Simulation summary

lithium metatitanate (#151); r2SCAN; formation energy: -2.9 eV/atom [experimental value: Li2TiO3 (C2/c): formation enthalpy = -1670 kJ/mol (298 K, Kubaschewski's thermochemical tables)]
Zr5Al4 (P63/mcm); r2SCAN; formation energy: -0.5 eV/atom [experimental value: formation enthalpy = -468 kJ/mol (Knudsen effusion)]
LiZn2BO4 (Pmn21); r2SCAN; formation energy: -2.1 eV/atom
RbAgTa2O6 (Fm-3m); r2SCAN; formation energy: -2.5 eV/atom
Mn2Fe4Co3Sn (#160); PBE; formation energy: 0.0 eV/atom
RbLiHfO3 (Cmcm); r2SCANh; formation energy: -2.8 eV/atom
Hg3AsF6 (#162); r2SCAN+rVV10; formation energy: -1.7 eV/atom
dichromium pentoxide (#15); r2SCAN+U; formation energy: -1.6 eV/atom
LiRu2Cl6 (P-31m); r2SCAN; formation energy: -1.0 eV/atom
alpha-cristobalite SiO2 (P41212); r2SCAN0; formation energy: -3.1 eV/atom [experimental value: formation enthalpy = -215.95 kcal/mol (β-cristobalite, 298 K, low-temperature form, below 523 K)]
spinel MgRh2O4 (Fd-3m); r2SCAN+rVV10; formation energy: -1.5 eV/atom
Li2Ti3O6 (#2); r2SCAN; formation energy: -3.0 eV/atom
Ta6C3S (#166); r2SCAN+rVV10; formation energy: -0.8 eV/atom
NbW3 (Fm-3m), no spin; r2SCAN; formation energy: -0.1 eV/atom
HfTaFe3Co (#160); r2SCAN; formation energy: -0.1 eV/atom
AgMn2O4 (#74); r2SCAN+U; formation energy: -1.5 eV/atom
NaLiB2O4 (P21/c); r2SCAN; formation energy: -2.5 eV/atom
CaMg2F6 (#139); r2SCAN; formation energy: -3.8 eV/atom
Zr5SiSb3 (#193); r2SCAN; formation energy: -0.9 eV/atom
Ba3Bi2Te2S4 (#166); r2SCAN+rVV10; formation energy: -1.5 eV/atom
CrO3 (Ama2); r2SCAN+U; formation energy: -1.5 eV/atom [experimental value: formation enthalpy = -589.5 kJ/mol (298.15 K)]
KBiTi2O6 (#107); r2SCAN+rVV10; formation energy: -2.7 eV/atom
Li2Mn3CuP3 (Pmmn); r2SCAN; formation energy: -0.6 eV/atom
SrCaSn (P-62m); PBE; formation energy: -0.7 eV/atom
Heusler Ni2MnGe; r2SCAN; formation energy: -0.3 eV/atom
BAsO3 (R3); r2SCAN; formation energy: -1.9 eV/atom
LuVB4 (P6/mmm); r2SCAN; formation energy: -0.8 eV/atom
ScMgNi4 (#166); PBE; formation energy: -0.4 eV/atom
SrTiF6 (P-31c); r2SCAN+U; formation energy: -3.9 eV/atom
GeF2 (P212121); r2SCAN; formation energy: -2.2 eV/atom [experimental value: formation enthalpy = -157.35 kcal/mol, or -2.2745 eV/atom (298 K)]
V2MoO8 (#1); r2SCAN+rVV10; formation energy: -2.3 eV/atom
SiCCl3F3 (C2/m); r2SCAN+D4; formation energy: -1.6 eV/atom